crystal	space group	method	remark	volume [Å³/atom]	experimental value
pyrite-type manganese diselenide	-	revPBE	-	22.2	volume = 22.02 Å³/atom (diffraction)
α-beryllium chloride	#72	BEEF-vdW	-	24.5	volume = 22.58 Å³/atom (diffraction)
Li<sub>2</sub>SiO<sub>3</sub> (lithium metasilicate)	#36	DFT (PBE)	-	10.1	volume = 9.83 Å³/atom (298 K, diffraction)
fluorite cadmium fluoride	-	DFT (PBE)	-	13.7	volume = 13.03 Å³/atom (diffraction)
fcc iridium	#225	SCAN	-	13.9	volume = 14.15 Å³/atom (diffraction)
Sm<sub>2</sub>Mn<sub>3</sub>Sb<sub>4</sub>S<sub>12</sub>	#12	revPBE+D3	D3 may have made this false	20.3	volume = 22.05 Å³/atom (293 K, diffraction)
Cu<sub>3</sub>CdTi<sub>4</sub>O<sub>12</sub>	#204	r²SCAN+D4	-	10.0	volume = 10.09 Å³/atom (diffraction)
NaLiHSiB3O8	P21/c	HSEsol	-	9.7	volume = 9.90 Å³/atom (298 K, diffraction)
Tl2BiP2S7	C2/c	BLYP	it relaxed far from the starting structure	32.5	volume = 25.30 Å³/atom (175 K, diffraction)
orthorhombic cobalt monophosphide	-	HSE06+D3	-	10.6	volume = 11.66 Å³/atom (diffraction)
1T-germanium diiodide	-	r²SCAN+D3	-	35.9	GeI2 (P-6m2): volume = 32.94 Å³/atom (diffraction)
InBr<sub>3</sub> (indium(III) bromide)	#12	DFT (PBE)	-	37.9	volume = 30.33 Å³/atom (diffraction)